Task: estimate the GFN1-xTB (tight binding) result for Co₃Si in P6₃/mmc, No. 194 (uniaxial [0001] strain of -2.4%) (remark: without LO-TO splitting).
Answer: maximum zone-center phonon frequency (no LO-TO splitting) 440 1/cm

Task: estimate the DFT (LDA) result for CV2 in P-3m1 (+2.4% uniaxial strain along [11-20], other dimensions held) (remark: without LO-TO splitting).
Answer: maximum zone-center phonon frequency (no LO-TO splitting) 714 1/cm

Q: What does DFT-PBEsol give for YIn₃GaN₅ in R3m, No. 160 (remark: without LO-TO splitting)?
A: The maximum zone-center phonon frequency (no LO-TO splitting) is 652 1/cm.

Task: estimate the MACE-MPA-0 (machine-learned potential) result for Li2Ag2TiSe4 in C222 (remark: without LO-TO splitting).
Answer: maximum zone-center phonon frequency (no LO-TO splitting) 307 1/cm

Q: What does DFT-HSE06 give for SrYScTe₄ in P2/m, No. 10 (remark: without LO-TO splitting)?
A: The maximum zone-center phonon frequency (no LO-TO splitting) is 231 1/cm.

Task: estimate the SG4 result for Mg₅STe₄ in I4̄, No. 82 (remark: without LO-TO splitting).
Answer: maximum zone-center phonon frequency (no LO-TO splitting) 313 1/cm

Q: What does DFT-PBEsol give for TaIrRhAl in I-4m2 (remark: without LO-TO splitting)?
A: The maximum zone-center phonon frequency (no LO-TO splitting) is 316 1/cm.

Q: What does DFT-r2SCAN give for BeCdSeTe in Pmm2 (+1.5% biaxial strain in the (100) plane, other dimensions held) (remark: without LO-TO splitting)?
A: The maximum zone-center phonon frequency (no LO-TO splitting) is 445 1/cm.

Q: What does DFT-PBEsol give for Ga2BiAs in R3m (remark: without LO-TO splitting)?
A: The maximum zone-center phonon frequency (no LO-TO splitting) is 238 1/cm.

Task: estimate the DFT-PBEsol result for PbHg₇SSe₇ in P3m1, No. 156 (remark: without LO-TO splitting).
Answer: maximum zone-center phonon frequency (no LO-TO splitting) 236 1/cm

Q: What does r²SCAN+D3(BJ)-ATM give for LaBi₂O₄Br in P4/mmm, No. 123 (uniaxial [100] strain of -1.6%) (remark: without LO-TO splitting)?
A: The maximum zone-center phonon frequency (no LO-TO splitting) is 520 1/cm.

Task: estimate the vdW-DF-C09 result for IrSF in P3m1, No. 156 (remark: without LO-TO splitting).
Answer: maximum zone-center phonon frequency (no LO-TO splitting) 467 1/cm

Q: What does DFT-PBEsol give for InAlB₂N₄ in Pm, No. 6 (remark: without LO-TO splitting)?
A: The maximum zone-center phonon frequency (no LO-TO splitting) is 1070 1/cm.

Task: estimate the DFT-r2SCAN result for Ga5PAsSb3 in Imm2 (remark: without LO-TO splitting).
Answer: maximum zone-center phonon frequency (no LO-TO splitting) 326 1/cm

Task: estimate the PET-MAD-S 1.6 (machine-learned potential) result for K2LiYI6 in R3 (remark: without LO-TO splitting).
Answer: maximum zone-center phonon frequency (no LO-TO splitting) 184 1/cm

Q: What does DFT-r2SCAN give for Ag₂ZrF₆ in P3̄1m, No. 162 (remark: without LO-TO splitting)?
A: The maximum zone-center phonon frequency (no LO-TO splitting) is 583 1/cm.

As measured, Si0.75Ge0.25 (diamond-type random alloy, Fd-3m) has a highest zone-centre phonon of 502 cm⁻¹ (film, 300 K, Raman scattering).
Task: estimate the MACE-MPA-0 (machine-learned potential) result for GeSi3 in I-42d (remark: without LO-TO splitting).
Answer: maximum zone-center phonon frequency (no LO-TO splitting) 400 1/cm

Q: What does MACE-MPA-0 (machine-learned potential) give for Pb6HgTe7 in I4/mmm (remark: without LO-TO splitting)?
A: The maximum zone-center phonon frequency (no LO-TO splitting) is 115 1/cm.

Task: estimate the PBEsol+D3 result for CNH₆F in R3m, No. 160 (remark: without LO-TO splitting).
Answer: maximum zone-center phonon frequency (no LO-TO splitting) 3031 1/cm

Task: estimate the MACE-MPA-0 (machine-learned potential) result for ZnCo₂Ga in Fm3̄m, No. 225 (remark: without LO-TO splitting).
Answer: maximum zone-center phonon frequency (no LO-TO splitting) 221 1/cm

Task: estimate the DFT-r2SCAN result for Sn5SSe3Te in R3m (remark: without LO-TO splitting).
Answer: maximum zone-center phonon frequency (no LO-TO splitting) 205 1/cm

Task: estimate the DFT-PBEsol result for CdSiAs₂ (cadmium silicon diarsenide) in P4̄m2, No. 115 (remark: without LO-TO splitting).
Answer: maximum zone-center phonon frequency (no LO-TO splitting) 407 1/cm

Q: What does DFT-r2SCAN give for CaHfO₃ (calcium hafnium oxide) in R3̄, No. 148 (remark: without LO-TO splitting)?
A: The maximum zone-center phonon frequency (no LO-TO splitting) is 666 1/cm.

Task: estimate the DFT-r2SCAN result for Sc₅Nb₂O₁₂ in C2/m, No. 12 ((100) biaxial strain, ε = -1%) (remark: without LO-TO splitting).
Answer: maximum zone-center phonon frequency (no LO-TO splitting) 800 1/cm